Computed values

[HSE06+D3] Fe3Al2Si4 in Cmcm: lattice constant a = 3.553 Å, lattice constant b = 11.936 Å, lattice constant c = 9.819 Å; vs expt.: a = 3.669, b = 12.385, c = 10.147 Å (293 K, diffraction, on the paper's own axes)